Within PET-OMat-S (machine-learned potential), Ag2Se [Fm-3m] is found to have an average volume per atom of 22.3 Å³ per atom. In experiments on Ag2Se (P212121), the volume is 19.80 Å³/atom (diffraction).
Within DFT-LDA, monoclinic MoTa3O8 [Cm, no. 8] (6 GPa) is found to have a DOS near EF (about ±0.4 eV) of 0.228 states/eV per atom.
Hg2Ca2AsSb [P4mm] was studied in PET-OMat-S (machine-learned potential), where its average volume per atom equals 31.5 Å³ per atom.
rhombohedral VCo3GeSi3 [R3, no. 146] was studied in DFT (PBEsol), where its heat of formation equals -0.45 eV atom⁻¹.
monoclinic Ag6STeBr2 [C2, no. 5] was studied in DFT (PBE), where its ⟨dNN⟩ (Br site, 4-fold coordination) equals 2.889 Å.
hexagonal LaMn3Si2 [P6/mmm, no. 191] was studied in SevenNet-l3i5 (machine-learned potential), where its arithmetic mean of the Voigt and Reuss shear moduli equals 40.19 GPa, its E_Hill equals 106.4 GPa, its elastic constant C11 equals 129.2 GPa, its elastic constant C12 equals 87.67 GPa, its elastic constant C13 equals 69.19 GPa and its elastic constant C33 equals 207.1 GPa.
rhombohedral InGaS3 [R32, no. 155] was studied in DFT (PBEsol), where its elastic constant C33 equals 131.0 GPa, its elastic constant C44 equals 21.18 GPa, its Poisson's ratio from the Hill-averaged bulk and shear moduli equals 0.354, its speed of sound (longitudinal, polycrystalline) equals 5.142 km s⁻¹, its shear sound speed (polycrystalline) equals 2.447 km s⁻¹ and its elastic Debye temperature θD equals 302.2 K.
rhombohedral HgZnSeTe [R3m, no. 160] was studied in Stillinger-Weber (force field), where its average volume per atom equals 28.2 Å³ per atom.
Within DFT (PBEsol), monoclinic PbMgZnN2 [P2/c, no. 13] (remark: doubtful: it includes the strain energy of another functional's geometry) is found to have a heat of formation of 0.02 eV atom⁻¹.
anatase TiO2 (-3% equibiaxial strain in (001)) was studied in rigid-ion Morse (force field), where its average volume per atom equals 11.3 Å³ per atom. Experiment gives unstrained TiO2 (I41/amd) a volume of 11.37 Å³/atom (298 K, diffraction).
Within DFT-LDA, C14 TiFe2 (-1.6% equibiaxial strain in (0001)) is found to have a DOS near EF (about ±0.4 eV) of 1.268 states/eV per atom, a spin polarisation in the vicinity of the Fermi level of -2.98 %, a highest spin moment of any atom of 0.531 μB, an E_strained − E_unstrained of 8.517 meV/atom and an average in-plane stress (σxx + σyy)/2 (tensile > 0) of -7.362 GPa. Experiment gives TiFe2 (P63/mmc) an ordered moment of 1.4 μB (for Fe, the largest, on the 6h site, at 4 K).
Sn3Si4C5Ge2 [Cm] (-1.6% biaxial strain in the (001) plane) was studied in SevenNet-0 (machine-learned potential), where its average volume per atom equals 15.6 Å³ per atom.
Within DFT (PBE), tetragonal ZrTi2N3 [I4/mmm, no. 139] (+1% equibiaxial strain in (001)) is found to have an average volume per atom of 10.7 Å³ per atom.
tetragonal Na2Mn2CS [P4mm, no. 99] was studied in SevenNet-l3i5 (machine-learned potential) (remark: doubtful: it relaxed to a cell whose proportions differ from the given one's by over 8%), where its elastic constant C44 equals 0.50 GPa and its Poisson's ratio from the Hill-averaged bulk and shear moduli equals 0.265.
Within DFT (PBE), Ge2HfSiN4O2 [P1] is found to have an average volume per atom of 15.1 Å³ per atom.
Within DFT-LDA, hexagonal Sc6CoTe2 [P-62m, no. 189] is found to have a DOS near EF (about ±0.2 eV) of 1.208 states/eV per atom.